First-principles data

Calculations on monoclinic Ga4 In1 P4 Sb1 [Cm, monoclinic] with r2SCAN (remark: doubtful) yield a CBM effective mass of 0.25 mₑ.

With r2SCAN, we obtain for chalcopyrite MgSiP2 [I-42d] (-4.5% uniaxial strain along [110], other dimensions held) a CBM effective mass of 0.34 mₑ.

Calculations on Sn2AlTaO6 [R-3] with mBJ yield a CBM effective mass of 1.43 mₑ.

Calculations on orthorhombic ordered ZnSe0.125Te0.875 [Pmm2, orthorhombic] with LDA yield a CBM effective mass of 0.07 mₑ.

With PBEsol, we obtain for Ca4Bi2O [I4/mmm] a CBM effective mass of 0.20 mₑ.

With HSE06+D3(BJ), we obtain for C4H20Cl6Ir2O6 [P-1] (+1.6% biaxial strain in the (001) plane, other dimensions held) (remark: doubtful) a CBM effective mass of 3.78 mₑ.

Calculations on orthorhombic ZrGeO4 (zirconium germanate) [Cmmm, orthorhombic] with mBJ yield a CBM effective mass of 0.51 mₑ.

With r2SCAN, we obtain for monoclinic Al1 As1 Bi1 P1 [Cm, monoclinic] (remark: doubtful: the gap is so narrow that the bands may be inverted) a CBM effective mass of 0.52 mₑ.

Calculations on monoclinic As1 K3 P2 [C2/c, monoclinic] with r2SCAN yield a CBM effective mass of 2.24 mₑ.

Calculations on rhombohedral C3H12AlN [R3m, rhombohedral] (+2.4% biaxial strain in the (11-20) plane) with v2-sregTM yield a CBM effective mass of 1.65 mₑ.

Calculations on monoclinic O8 Sn1 Ti3 [P2, monoclinic] (+0.75% uniaxial strain along [100]) with PBEsol yield a CBM effective mass of 1.52 mₑ.

Calculations on orthorhombic S2 Se1 Y2 [Immm, orthorhombic] with r2SCAN yield a CBM effective mass of 0.47 mₑ.

With rVV10, we obtain for trigonal Hf1 S4 Sn1 [P-3m1, trigonal] (on the lattice of HfTiS4) a CBM effective mass of 0.49 mₑ.

With mBJ, we obtain for Ga2S3 [I41md] (-1% uniaxial strain along [001]) a CBM effective mass of 0.43 mₑ.

With HSE06, we obtain for K2BaSnI6 [R3] (at 2 GPa) a CBM effective mass of 1.10 mₑ.

Calculations on beta-beryllium nitride (-1.5% biaxial strain in the (0001) plane) with rMS-RPBEl yield a CBM effective mass of 0.34 mₑ.

Calculations on triclinic C32H34N2O2S2 [P-1, triclinic] (at 4.5 GPa) with PBEsol+D3(BJ) (remark: doubtful) yield a CBM effective mass of 1.23 mₑ.

With r2SCAN+D3(BJ), we obtain for triclinic C4H9NO2Se [P-1, triclinic] (remark: doubtful) a CBM effective mass of 2.10 mₑ.

Calculations on triclinic Ag3 Cu1 Hg2 S8 Si2 [P1, triclinic] (at 0.5 GPa) with AM05 yield a CBM effective mass of 0.18 mₑ.

Calculations on monoclinic As3 Sb1 Se6 [P21/m, monoclinic] (-0.8% uniaxial strain along [100]) with r2SCAN+D3(BJ) yield a CBM effective mass of 0.25 mₑ.

With PBEsol, we obtain for monoclinic Ge1 S4 Sc2 [C2/m, monoclinic] (on the lattice of GeIn2S4) a CBM effective mass of 0.67 mₑ.

With r2SCAN+D3(BJ), we obtain for C2H4O2SSe [Pc] (at 6 GPa) a CBM effective mass of 0.80 mₑ.

Calculations on monoclinic As2 C2 F12 N2 Te4 [P21/c, monoclinic] with LDA yield a CBM effective mass of 2.32 mₑ.

With rVV10, we obtain for triclinic C6H16B2Cl4N2 [P-1, triclinic] (+1.5% biaxial strain in the (001) plane) a CBM effective mass of 1.06 mₑ.

Calculations on Tl2PbGe2Te4 [C2/m] with r2SCAN (remark: doubtful) yield a CBM effective mass of 0.29 mₑ.

Calculations on monoclinic C8H6N2S6 [P21/c, monoclinic] (at 1 GPa) with LDA yield a CBM effective mass of 0.63 mₑ.

Calculations on C10H24P2O4 [C2/m] (+2% uniaxial strain along [001], other dimensions held) with HSE06+D3(BJ) yield a CBM effective mass of 1.88 mₑ.

Calculations on ZnO [R3m] with r2SCAN yield a CBM effective mass of 0.18 mₑ. Measurements on ZnO (P63mc) find an electron mass of 0.24 mₑ.

Calculations on tetragonal Cu2 Mg1 Te4 Ti1 [I-4, tetragonal] with LDA (remark: doubtful) yield a CBM effective mass of 0.72 mₑ.

Calculations on orthorhombic Pb1 S2 Sn1 [Amm2, orthorhombic] with HISS yield a CBM effective mass of 0.21 mₑ.

With AK13, we obtain for monoclinic Ga2 In2 Se3 Te3 [Cm, monoclinic] a CBM effective mass of 0.27 mₑ.

Calculations on rhombohedral Ag2 Al1 O4 Sc1 [R-3m, rhombohedral] with PBEsol yield a CBM effective mass of 0.51 mₑ.